Computed values

| compound | symmetry | functional | mean atomic volume [Å³ per atom] | observed |
|---|---|---|---|---|
| CsCl-type TlBr | Pm-3m | HSEsol | 30.4 | volume = 31.52 Å³/atom (diffraction) |